polar o-ZrO2 co-doped on the cation sublattice with Al (6.25%) and Ta (6.25%), (001) film, biaxial strain ε = 0%, one quasi-random cation arrangement in a Zr28Al2Ta2O64 cell
functional: DFT-LDA
remark: not checked against measurements
a lattice parameter: 5.208 Å
cell length b: 4.977 Å
unit-cell parameter c: 5.006 Å

polar o-Hf0.5Zr0.5O2 with 12.5% of the cations replaced by Te, fully relaxed Hf14Zr14Te4O64 supercell, one special quasi-random structure
functional: HSE06 hybrid DFT
remark: not checked against measurements
a lattice parameter: 5.311 Å
cell length b: 5.077 Å
unit-cell parameter c: 5.088 Å

PdCd (P4/mmm)
functional: r2SCAN meta-GGA
unit-cell parameter a: 3.037 Å
c-axis length: 3.667 Å
observed: a = 3.028, c = 3.631 Å (diffraction)

barium-doped Hf0.5Zr0.5O2 in the polar Pca2_1 phase, Ba on 3.12% of cation sites with compensating V_O on 1.56% of O sites, (001) film, biaxial strain ε = +3%, one quasi-random cation arrangement in a Zr16Hf15BaO63 cell
functional: r2SCAN+rVV10
remark: not checked against measurements
a lattice parameter: 5.430 Å
cell length b: 5.194 Å
unit-cell parameter c: 5.013 Å

wurtzite GaN doped with 8.33% In on the cation sites, (0001) film, biaxial strain ε = -3%, one quasi-random cation arrangement in a Ga44In4N48 cell
functional: DFT (PBEsol)
remark: not checked against measurements
a lattice parameter: 3.115 Å
unit-cell parameter c: 5.311 Å

polar orthorhombic (Pca21) Hf0.5Zr0.5O2 with Ga on 6.25% of the cation sites and compensating vacancies on 1.56% of the O sites, (001) film at -1% biaxial strain, one quasi-random Hf15Zr15Ga2O63 cell
functional: r2SCAN meta-GGA
remark: not checked against measurements
a lattice parameter: 5.211 Å
cell length b: 4.988 Å
unit-cell parameter c: 5.104 Å

perovskite-phase KTaO3, (001)-oriented film under +2% biaxial strain, Amm2 phase, pseudocubic axes with a ≤ b
functional: DFT (PBEsol)
remark: not checked against measurements
unit cell parameter a: 4.066 Å
unit-cell dimension b: 4.066 Å
c-axis length: 3.951 Å
cell volume per formula unit: 65.33 Å^3
average M–X–M angle between connected octahedra: 173.6 degrees

wurtzite Ga0.75Sc0.25N doped with 16.7% Gd on the cation sites, fully relaxed Ga28Sc12Gd8N48 supercell, one special quasi-random structure
functional: DFT-LDA
remark: not checked against measurements
a lattice parameter: 3.365 Å
unit-cell parameter c: 5.166 Å

hexagonal TaN (P-6m2)
functional: r2SCAN meta-GGA
unit-cell parameter a: 2.936 Å
c-axis length: 2.885 Å

Ruddlesden-Popper Sr2TiO4, (001) film at +1% biaxial strain, space group I4/mmm, the ideal Ruddlesden-Popper cell's axes a ≤ b
functional: DFT-LDA
remark: not checked against measurements
unit cell parameter a: 3.873 Å
unit-cell dimension b: 3.873 Å
c-axis length: 12.299 Å
cell volume per formula unit: 92.23 Å^3
average M–X–M angle between connected octahedra: 180.0 degrees

wurtzite GaN with Mg on 37.5% of the cation sites and W on 12.5% of the cation sites, stress-free, one quasi-random Ga24Mg18W6N48 cell
functional: DFT-LDA
remark: not checked against measurements
a lattice parameter: 3.273 Å
unit-cell parameter c: 5.138 Å

Al0.75Sc0.25N in the flat-layer P6_3/mmc-type hexagonal structure (planarity imposed), 50% of cation sites occupied by Ga, fully relaxed Ga24Sc12Al12N48 supercell, one special quasi-random structure
functional: r2SCAN+rVV10
a lattice parameter: 3.408 Å
unit-cell parameter c: 4.460 Å

perovskite BaTiO3 with 2 Ca for Ba in 8 formula units, one quasi-random cell, stress-free, space group P4mm, pseudocubic axes a ≤ b ≤ c
functional: DFT-LDA
remark: not checked against measurements
unit cell parameter a: 3.893 Å
unit-cell dimension b: 3.893 Å
c-axis length: 3.971 Å
cell volume per formula unit: 60.19 Å^3

trigonal V2N (P-31m)
functional: r2SCAN meta-GGA
unit-cell parameter a: 4.882 Å
c-axis length: 4.520 Å
observed: a = 4.917, c = 4.568 Å (β)

w-Al0.67Sc0.33N with Zn at 12.5% of the metal sites and charge-balancing vacancies at 4.17% of the N sites, fully relaxed Al26Sc16Zn6N46 supercell, one special quasi-random structure
functional: DFT-LDA
remark: not checked against measurements
a lattice parameter: 3.291 Å
unit-cell parameter c: 4.867 Å

perovskite SrHfO3 with 1 Sc for Hf and 1 Ta for Hf in 8 formula units, lowest arrangement found, stress-free, space group P-1, pseudocubic axes a ≤ b ≤ c
functional: DFT-LDA
remark: not checked against measurements
unit cell parameter a: 4.020 Å
unit-cell dimension b: 4.024 Å
c-axis length: 4.026 Å
cell volume per formula unit: 65.12 Å^3
average M–X–M angle between connected octahedra: 156.4 degrees
maximum absolute deviation of the lattice angles α, β, γ from 90°: 0.4 degrees